{"compound": "19H-silicon carbide", "system": "(0001) in-plane biaxial strain of -1.2%", "method": "GFN1-xTB (tight binding)", "calculated smallest valence-to-conduction band gap at the same k-point [eV]": 3.045, "expt.": "unstrained SiC (3C, F-43m): smallest direct gap 6.0 eV (298 K)"}
{"compound": "tetragonal lead titanate", "system": "ε_[001] = +3%, uniaxial", "method": "GW (G0W0@PBE)", "remark": "doubtful: the step to a band edge, which was taken from another method's bands, may not hold here", "calculated smallest valence-to-conduction band gap at the same k-point [eV]": 4.164}
{"compound": "LiAgTa₂O₆", "space_group": "R32, rhombohedral", "method": "DFT (r2SCAN)", "calculated smallest valence-to-conduction band gap at the same k-point [eV]": 2.286}
{"compound": "Mg₂Sb₂Te₅", "space_group": "P3̄m1, trigonal", "system": "at the lattice parameters of Cd₂Sb₂Te₅", "method": "PBE+D3(BJ)", "calculated smallest valence-to-conduction band gap at the same k-point [eV]": 0.293}
{"compound": "ScAlN₂", "space_group": "P3m1, trigonal", "method": "GW (G0W0@PBE)", "calculated smallest valence-to-conduction band gap at the same k-point [eV]": 4.316}
{"compound": "MgZnO₂", "space_group": "P4/mmm, tetragonal", "system": "ε_[110] = -0.8%, uniaxial", "method": "HSE06@PBE", "calculated smallest valence-to-conduction band gap at the same k-point [eV]": 4.229, "expt.": "MgZnO2 (alloy, P63mc): band gap 4.5 eV (film)"}
{"compound": "Mo₂SSe₃", "system": "two-dimensional (2D) nanosheet", "method": "DFT-PBEsol", "calculated smallest valence-to-conduction band gap at the same k-point [eV]": 1.589}
{"compound": "HfZr₃O₈", "space_group": "Pm, monoclinic", "system": "(001) in-plane biaxial strain of +1.2%", "method": "DFT-PBE", "calculated smallest valence-to-conduction band gap at the same k-point [eV]": 4.417}
{"compound": "Cd3SeTe2", "space_group": "Cm", "method": "PBE0@PBE", "calculated smallest valence-to-conduction band gap at the same k-point [eV]": 1.968}
{"compound": "α-sodium disulfide", "system": "P = 1 GPa", "method": "DFT (LDA)", "calculated smallest valence-to-conduction band gap at the same k-point [eV]": 1.581}
{"compound": "SnSiO₄", "space_group": "Cmmm, orthorhombic", "system": "ε_[100] = -1.6%, uniaxial", "method": "PBE0@PBE", "calculated smallest valence-to-conduction band gap at the same k-point [eV]": 4.917}
{"compound": "Al₃BN₄", "space_group": "Pm, monoclinic", "method": "GW (G0W0@PBEsol)", "calculated smallest valence-to-conduction band gap at the same k-point [eV]": 5.783}
{"compound": "AgAuBr₂", "space_group": "P3m1, trigonal", "system": "P = 2 GPa", "method": "DFT (r2SCAN)", "remark": "doubtful: the gap is so narrow that the bands may be crossed or inverted", "calculated smallest valence-to-conduction band gap at the same k-point [eV]": 0.134}
{"compound": "Na2FeO3", "space_group": "Cmc21", "method": "PBE0", "remark": "doubtful: the step to a band edge, which was taken from another method's bands, may not hold here", "calculated smallest valence-to-conduction band gap at the same k-point [eV]": 2.991}
{"compound": "calcite-type gallium borate", "method": "GW (G0W0@PBE)", "calculated smallest valence-to-conduction band gap at the same k-point [eV]": 6.667}
{"compound": "Sb₄Se₃Te₃", "system": "two-dimensional (2D) nanosheet, both in-plane lattice constants changed by -3%", "method": "DFT-PBEsol", "calculated smallest valence-to-conduction band gap at the same k-point [eV]": 0.556}
{"compound": "GeSiO₄", "space_group": "F4̄3m, cubic", "method": "GW (G0W0@PBE)", "calculated smallest valence-to-conduction band gap at the same k-point [eV]": 7.851}
{"compound": "Mg₂SeS", "space_group": "P4/mmm, tetragonal", "method": "GW (G0W0@LDA)", "calculated smallest valence-to-conduction band gap at the same k-point [eV]": 3.559}
{"compound": "Ta₂O₅ (tantalum pentoxide)", "space_group": "Cmmm, orthorhombic", "method": "DFT-PBE", "calculated smallest valence-to-conduction band gap at the same k-point [eV]": 2.830, "expt.": "Ta2O5 (Amm2): band gap 4.0 eV (powder, diffuse reflectance)"}
{"compound": "ScBiSb₂Te₆", "system": "two-dimensional (2D) nanosheet", "method": "WC", "calculated smallest valence-to-conduction band gap at the same k-point [eV]": 1.110}
{"compound": "YAlO₃ (yttrium orthoaluminate)", "space_group": "R3̄c, rhombohedral", "system": "at the lattice parameters of InAlO₃", "method": "HSE06@PBE", "calculated smallest valence-to-conduction band gap at the same k-point [eV]": 7.085}
{"compound": "SrPbTi₂O₆", "space_group": "Pmm2, orthorhombic", "system": "ε_[010] = +2.4%, uniaxial", "method": "DFT-PBE", "calculated smallest valence-to-conduction band gap at the same k-point [eV]": 2.647}
{"compound": "Ba₂ScTaO₆", "space_group": "P4/mmm, tetragonal", "system": "(001) in-plane biaxial strain of -2.4%", "method": "DFT-PBEsol", "calculated smallest valence-to-conduction band gap at the same k-point [eV]": 1.250, "expt.": "unstrained Ba2ScTaO6 (Fm-3m): band gap 4.66 eV (powder, diffuse reflectance)"}
{"compound": "AlB₂N₃", "space_group": "Fmm2, orthorhombic", "method": "hybrid DFT (HSE06)", "calculated smallest valence-to-conduction band gap at the same k-point [eV]": 3.680}